{"compound": "Rb2TeCl4I2", "space_group": "I4/m", "method": "MACE-MPA-0 (machine-learned potential)", "V/N [A^3/atom]": 39.3}
{"compound": "Pd2AuZn3", "space_group": "P4/mmm", "method": "DFT (LDA)", "V/N [A^3/atom]": 13.8}
{"compound": "YPt3P", "space_group": "P4mm", "method": "hybrid DFT (HSE06)", "V/N [A^3/atom]": 17.2}
{"compound": "Si₃C", "space_group": "P3̄m1, trigonal", "system": "[112̄0] axis strained uniaxially by +2%", "method": "CHGNet 0.3.0 (machine-learned potential)", "remark": "doubtful: it relaxed to a cell whose proportions differ from the given one's by over 8%", "V/N [A^3/atom]": 14.1}
{"compound": "ordered Ge₀.₈₇₅Si₀.₁₂₅", "space_group": "Cm, monoclinic", "method": "r²SCAN+D3(BJ)", "V/N [A^3/atom]": 22.2}
{"compound": "HfRhP", "space_group": "P-62m", "method": "revTPSS", "V/N [A^3/atom]": 14.8}
{"compound": "ordered Cd₀.₂₅Zn₀.₇₅WO₄", "space_group": "P2, monoclinic", "system": "biaxially strained by -1% in the (100) plane", "method": "DFT (r2SCAN)", "V/N [A^3/atom]": 11.2}
{"compound": "sodium ozonide", "space_group": "P2₁, monoclinic", "system": "at a pressure of 10 GPa", "method": "hybrid DFT (HSE06)", "remark": "doubtful: the cells may differ in a second way, such as a distortion that only some of them made, so their differences needn't come from the stated change", "V/N [A^3/atom]": 10.0, "experimental value": "NaO3 (Imm2) at ambient pressure: volume 13.33 Å³/atom (diffraction)"}